Computed values

When FePtPdNi (space group Pmmm) (-1.5% biaxial strain in the (010) plane) is calculated with DFT-LDA, the volume is 13 Å³/atom.
In the lab, unstrained CuInTe2 (I-42d) shows a volume of 29.33 Å³/atom (diffraction). When rhombohedral copper indium ditelluride (CuInTe2) (space group R3m, rhombohedral) ((0001) biaxial strain, ε = +1.6%) is calculated with optB88-vdW, the volume is 32 Å³/atom.
We ran DFT (PBEsol) on rhombohedral NiPt (space group R-3m, rhombohedral) and found that its volume is 13 Å³/atom.
We ran PET-OMat-S (machine-learned potential) on CSi7 (space group Cm) (-1.5% biaxial strain in the (001) plane) and found that its volume is 17 Å³/atom.
When monoclinic ZrNbMo2N4 (space group P2/m, monoclinic) ((001) biaxial strain, ε = -0.75%) is calculated with DFT (PBEsol), the volume is 10 Å³/atom.
When trigonal ordered Ga0.5Al0.5N (space group P3m1, trigonal) ([0001] axis strained uniaxially by -0.75%) is calculated with DFT (PBE), the volume is 11 Å³/atom.
When trigonal ordered In0.75Ga0.25Te0.25Se0.75 (space group P3m1, trigonal) ([1-100] axis strained uniaxially by -2.4%) is calculated with PBE+D3(BJ), the volume is 29 Å³/atom.
When rhombohedral MgLa2WO6 (space group R-3, rhombohedral) is calculated with r2SCAN meta-GGA, the volume is 12 Å³/atom.